{"compound": "SrRh2Sn2", "space_group": "P4/nmm", "method": "r2SCAN", "stiffness matrix element C11 [GPa]": 137, "stiffness matrix element C12 [GPa]": 72.7, "stiffness matrix element C13 [GPa]": 86.6, "stiffness matrix element C33 [GPa]": 132, "stiffness matrix element C44 [GPa]": 33.3, "stiffness matrix element C66 [GPa]": 35.4}
{"compound": "CsRb₂Tl₃Cl₆", "space_group": "C2/m, #12", "method": "r²SCAN+rVV10", "ΔHf [eV/atom]": -1.7}
{"compound": "C3H7NO2S", "space_group": "P212121", "method": "HSE06", "theoretical min. direct gap [eV]": 6.20, "theoretical Eg^SOC [eV]": 6.16, "observed": "optical gap = 4.62 eV (powder, UV transmission in KBr pellet)"}
{"compound": "FePd3Pt2", "space_group": "Cmmm", "method": "r2SCAN", "density of states at the Fermi level with spin-orbit coupling [per eV per atom]": 0.72}
{"compound": "RbCeScCl₆", "space_group": "C2/c, #15", "method": "r²SCAN+U shifted to the HSE06 gap", "theoretical offset of the absorption onset above the band gap [eV]": 0.06, "direct-transition absorption onset at α = 10 × 10⁴ cm⁻¹ [eV]": 1.47, "α_dir(589 nm) [per μm]": 0.71, "ideal solar cell efficiency for a 0.5 μm thick absorber with direct absorption only [%]": 22.3}
{"compound": "Cs₃BaSr₂Br₉", "space_group": "P3̄m1, #164", "method": "r²SCAN + SOC", "spin splitting of the valence band [meV]": 0.00, "α (VB spin splitting) [eV Å]": 0.00, "CB spin splitting [meV]": 0.00, "k-linear conduction-band spin-splitting coefficient [eV Å]": 0.00}
{"compound": "Ta₃Mo₅", "space_group": "P2/m, #10", "method": "r2SCAN", "NN Mo–Mo separation [Å]": 2.70, "distance between the nearest tantalum and molybdenum atoms [Å]": 2.75}
{"compound": "CaLa5Y6", "space_group": "C2/m", "method": "r2SCAN", "mean atomic volume [Å^3/atom]": 36}
{"compound": "RbNbCl₆", "space_group": "R3̄, #148", "method": "r²SCAN+rVV10 shifted to the HSE06 gap", "refractive index n (λ → ∞)": 2.03, "electronic dielectric constant": 4.11, "index of refraction at 589 nm": 2.15, "birefringence in the long-wavelength limit": 0.001, "optical anisotropy Δn (589 nm)": 0.007, "Vd": 9.7}
{"compound": "Mg14CoSn", "space_group": "P-6m2", "method": "r2SCAN", "largest spin magnetic moment in an atom-centered sphere [μB]": 1.85}
{"compound": "K4MnNp3O12", "space_group": "Im-3m", "system": "237Np Mössbauer spectrum", "method": "r2SCAN", "Np isomer shift δ (vs. NpAl₂) [mm/s]": -60}
{"compound": "Ni5Ga2Ge", "space_group": "I4/mmm", "method": "r2SCAN", "theoretical band gap [eV]": 0.0}